{"formula": "Sr2PdAu3Ge4", "sg": "C222, orthorhombic", "xc": "PET-MAD-S 1.6 (machine-learned potential)", "volume [Å³/atom]": 21}
{"formula": "InAl2P3", "sg": "P3m1, trigonal", "xc": "DFT-PBE", "volume [Å³/atom]": 23}
{"formula": "Ba2TiSnO6", "sg": "P4/mmm, tetragonal", "xc": "rigid-ion Morse (force field)", "volume [Å³/atom]": 13}
{"formula": "ordered AlAs0.25P0.75", "sg": "P-43m, cubic", "xc": "GFN1-xTB (tight binding)", "volume [Å³/atom]": 21}
{"formula": "Ga2AlAsSb2", "sg": "Imm2, orthorhombic", "xc": "DFT-PBEsol", "volume [Å³/atom]": 27}
{"formula": "CoNiCu2Al6", "sg": "P3m1, trigonal", "xc": "DFT-PBEsol", "volume [Å³/atom]": 14}
{"formula": "tetragonal gamma-lithium aluminate", "xc": "PET-MAD-S 1.6 (machine-learned potential)", "volume [Å³/atom]": 10, "experimental value": "volume 10.52 Å³/atom (diffraction)"}
{"formula": "beta-silicon nitride", "xc": "non-SCC DFTB (tight binding)", "volume [Å³/atom]": 10, "experimental value": "volume 10.40 Å³/atom (295 K, diffraction)"}
{"formula": "ordered W0.5Mo0.5", "sg": "Cmmm, orthorhombic", "xc": "SevenNet-0 (machine-learned potential)", "volume [Å³/atom]": 16}
{"formula": "Ba2CaReS6", "sg": "I4/m, tetragonal", "xc": "DFT-PBE", "volume [Å³/atom]": 25}
{"formula": "Au", "sg": "Fm-3m", "xc": "DFT-r2SCAN", "volume [Å³/atom]": 18, "experimental value": "volume 16.88 Å³/atom (293 K, diffraction)"}
{"formula": "In (indium)", "sg": "P63/mmc, hexagonal", "xc": "DFT-PBEsol", "volume [Å³/atom]": 25, "experimental value": "In (I4/mmm): volume 26.14 Å³/atom (diffraction)"}